Simulation summary

Within r2SCAN, Cu₂InGaSeS₃ [Cm] is found to have a hole mass (harmonic mean over directions) of 0.303 m_e, a highest zone-centre vibration of the computed cell of 347.4 cm⁻¹ and an energy of mixing from Cu2InGaS4 and Cu2InGaSe4 in the I-42m structure of 3.751 meV/atom.
Within HSE06, Y6AlGaSe4 [C2/m] (+1% biaxial strain in the (001) plane) is found to have a calculated band gap of 0.00 eV.
Within r2SCAN, CdGa₄P₄Se [R3m] (+1% uniaxial strain along [0001]) is found to have a mean transverse strain of -0.199 %.
Within r2SCAN, the tungsten oxide WO₃ [P2₁/c] is found to have a volume of 13.4 Å³ per atom. Measurements on WO3 (P4/nmm) find a volume of 13.83 Å³/atom (diffraction).
Mo2B [P-31m] was studied in PBEsol, where its elastic Debye temperature equals 559.6 K. When Mo2B (I4/mcm) is measured, the Debye temperature is 478 K (calorimetric, low-temperature specific heat).
chalcopyrite BeSiN₂ was studied in HISS, where its volume equals 8.2 Å³ per atom. In the lab, BeSiN2 (Pna21) shows a volume of 8.36 Å³/atom (diffraction).
AcLaTl₂Se₂S₂ [P2/m] was studied in HSE06, where its calculated band gap equals 2.54 eV.
the copper tantalum oxide CuTaO₃ [R-3c] was studied in HSE06, where its lowest optical phonon at the zone centre (negative if imaginary) equals 48.28 cm⁻¹.
Within PBEsol+DMFT, VZr₂S₃Se₃ [P3m1] is found to have a largest lasting moment of a d shell in the paramagnet of 1.150 μB, a largest instantaneous moment of a d shell of 2.011 μB and a mass enhancement of the quasiparticles of 2.100.
Within r2SCAN, intermetallic MgMoRuIr [F-43m] (on the lattice of MgTaRuIr) is found to have a density of states within about 0.2 eV of the Fermi level of 0.948 states/eV per atom, a mean Fermi velocity of 2.199 10⁵ m/s, a spin polarisation near the Fermi level of 68.44 % and a largest spin moment on one atom of 0.377 μB.
Within optB88-vdW, SnGeAs₂ [Cm] is found to have a formation energy of -0.04 eV per atom.
Within LDA, Ga3AsSb2 [P63mc] (remark: doubtful: it includes the strain energy of another functional's geometry) is found to have a formation energy of -0.14 eV per atom.
Within mBJ, PbCdSSe [P3m1] is found to have a hole mass (harmonic mean over directions) of 1.079 m_e.
Within PBEsol, the silver copper hafnium selenide AgCuHfSe₃ [Cmcm] is found to have a lowest optical phonon at the zone centre (negative if imaginary) of 35.31 cm⁻¹.
intermetallic YMoGa [P4/nmm] was studied in SevenNet-l3i5 (machine-learned potential) (remark: doubtful: it relaxed to a cell whose proportions differ from the given one's by over 8%), where its elastic constant C44 equals 40.28 GPa and its Poisson's ratio (Hill average) equals 0.359.
CsRbBr₂F₂ [I4mm] was studied in PBEsol, where its lowest optical phonon at the zone centre (negative if imaginary) equals 38.38 cm⁻¹, its mean electronic relative permittivity equals 2.920, its long-wavelength refractive index (mean over directions) equals 1.709 and its birefringence (extraordinary less ordinary index) equals 0.433.
Within PBEsol, the potassium indium oxide KInO₂ [R-3m] (remark: without LO-TO splitting) is found to have a highest zone-center phonon frequency of 467 cm⁻¹.
Ba2SrAs2 [P-3m1] was studied in PBEsol, where its elastic constant C33 equals 47.31 GPa, its elastic constant C44 equals 18.93 GPa, its Poisson's ratio (Hill average) equals 0.324, its longitudinal speed of sound in a polycrystal equals 3.275 km/s, its transverse speed of sound in a polycrystal equals 1.673 km/s and its elastic Debye temperature equals 170.6 K.
Within vdW-DF3-opt1, Sc₂PBi [P6₃/mmc] is found to have a density of states within about 0.2 eV of the Fermi level of 0.622 states/eV per atom.
the potassium hafnium fluoride KHfF₅ [Immm] was studied in r2SCAN (remark: doubtful: two programs disagree under PBEsol), where its mean distance to the nearest neighbour equals 2.074 Å and its mean distance from the Hf site to its 6 nearest neighbours equals 2.007 Å.
intermetallic CoRh₂Pt [I-4m2] (on the lattice of RuRh2Pt) was studied in r2SCAN, where its lowest optical phonon at the zone centre (negative if imaginary) equals 113.7 cm⁻¹.
Within LAK, chalcopyrite-type ZnSnSb₂ (remark: doubtful: it includes the strain energy of another functional's geometry) is found to have a formation energy of -0.14 eV per atom.
Cs₂ZnSiTe₄ [I-42m] was studied in HSE06 (remark: without LO-TO splitting), where its highest zone-center phonon frequency equals 367 cm⁻¹.
Al₂CO [R-3m] was studied in r²SCAN+rVV10, where its hole mass (harmonic mean over directions) equals 0.619 m_e.